Calculated properties

CsAgO (cesium silver oxide) in I4/mmm, no. 139; r2SCAN+rVV10; atomic volume: 26.2 Å³ per atom [experimental value: volume = 26.96 Å³/atom (diffraction)]
AgAuF₆ (silver gold fluoride) in Ia-3, no. 206; r2SCAN+rVV10; atomic volume: 12.9 Å³ per atom
LuTaO4 in I41/a; GGA-PBE; atomic volume: 12.2 Å³ per atom [experimental value: LuTaO4 (P2/c): volume = 11.92 Å³/atom (diffraction)]
MnB₂O₄ in C2, no. 5; r2SCAN+U; atomic volume: 8.4 Å³ per atom
AgIr(PO₄)₂ in P-1, no. 2; HSE; atomic volume: 12.3 Å³ per atom
Li-Sr-Ni compound Li₂Sr₃Ni₇ in R-3m, no. 166, non-spin-polarized; r²SCAN; atomic volume: 15.9 Å³ per atom
Zr-Pb compound ZrPb₃ in Pm-3m, no. 221, non-spin-polarized; r²SCAN; atomic volume: 27.0 Å³ per atom
LiCrO₃F in P6₃mc, no. 186; r2SCAN+rVV10; atomic volume: 11.4 Å³ per atom
HgCdAsBr in Pmma, no. 51; r2SCAN+rVV10; atomic volume: 30.4 Å³ per atom
NiSiSe in P2₁3, no. 198; r²SCAN; atomic volume: 15.4 Å³ per atom
Nb-V-Co-Zn compound NbVCo₄Zn₂ in P4/mmm, no. 123; r²SCAN; atomic volume: 12.3 Å³ per atom
TlCu2VO4 in P42/m; r²SCAN; atomic volume: 20.2 Å³ per atom
Rb₄SiS₄ in P-42₁c, no. 114; GGA-PBE; atomic volume: 33.7 Å³ per atom
CaBe₂As₂ (calcium beryllium arsenide) in P-3m1, no. 164; r2SCAN+rVV10; atomic volume: 17.5 Å³ per atom
KBaMnO₄ (potassium barium manganese oxide) in Pnma, no. 62; r2SCAN+U; atomic volume: 16.6 Å³ per atom
silica in Pm, no. 6; GGA-PBE; atomic volume: 13.0 Å³ per atom [experimental value: SiO2 (P3121): volume = 12.58 Å³/atom (diffraction)]
RbFe(SO₄)₂ in P-3, no. 147; r²SCAN; atomic volume: 14.2 Å³ per atom
UMnCN in Pnma, no. 62; r2SCAN+rVV10; atomic volume: 11.6 Å³ per atom
La₂AuN₂F in P2/m, no. 10; r²SCAN; atomic volume: 19.7 Å³ per atom
Y₂NiCrO₆ (yttrium nickel chromium oxide) in P2₁/c, no. 14; r2SCAN+U; atomic volume: 10.9 Å³ per atom
BaSrPtH₆ (barium strontium platinum hydride) in Aea2, no. 41; r²SCAN; atomic volume: 13.2 Å³ per atom
CoBrCl in Pmn2₁, no. 31; r2SCAN+U; atomic volume: 22.4 Å³ per atom
bismuth vanadate in P6₄22, no. 181; GGA-PBE; atomic volume: 17.4 Å³ per atom [experimental value: BiVO4 (Pbcn): volume = 13.51 Å³/atom (diffraction)]
Lu2Ni2Pb in Immm; r²SCAN; atomic volume: 19.3 Å³ per atom